Simulation summary

| crystal | space group | case | functional | result | experimental value |
|---|---|---|---|---|---|
| Bi1 P1 S4 | Ibca, no. 73 | - | r2SCAN+rVV10 | formation enthalpy -0.39 eV/atom | - |
| Mn3B4 | Immm | - | PBE+D3 | formation enthalpy -0.47 eV/atom | formation enthalpy -236.4 kJ/mol (orthorhombic, 298 K) |
| γ′-Ni3Al | Pm-3m | - | optB86b-vdW | elastic tensor component C33 259 GPa; elastic tensor component C44 135 GPa; elastic tensor component C66 135 GPa | C44 125.8 GPa (cubic L12, single crystal) |
| S3 Ta1 Tl1 | Pnma, no. 62 | r2SCAN-optimized structure | HISS | calculated E_gap 1.32 eV | band gap 0.78 eV (chain structure of edge-sharing double octahedra, powder, optical measurement) |
| magnetoplumbite (PbFe12O19) | - | - | LDA | formation enthalpy -1.51 eV/atom | - |
| Ba5(BO3)3F | Pnma | - | r2SCAN | calculated E_gap 4.61 eV | optical gap 5.3 eV (orthorhombic, Sr5(BO3)3F type, single crystal, 300 K, optical absorption) |
| Pr2Te4O11 | C2/c | - | MS2 | volume per atom 15.5 A^3/atom | volume 14.89 Å³/atom (diffraction) |
| orthorhombic perovskite AgNbO3 | Pbcm, no. 57 | - | optB86b-vdW | volume per atom 12.2 A^3/atom | volume 12.15 Å³/atom (292 K, diffraction) |
| B3 BeS | - | - | PBEsol | formation enthalpy -1.10 eV/atom | formation enthalpy -56 kcal/mol (zincblende, 298.15 K, solution calorimetry) |
| Cs2 Hg3 I8 | Cm, no. 8 | structure relaxed with r2SCAN+rVV10 | mBJ | calculated E_gap 2.47 eV | - |
| CeS | Fm-3m | - | PBE | unit-cell parameter a 5.698 Å | a = 5.78 Å (NaCl type) |
| HgCr2S4 | Fd-3m | - | RPBE | calculated E_gap 0.00 eV | optical gap 1.4 eV (spinel, 298 K) |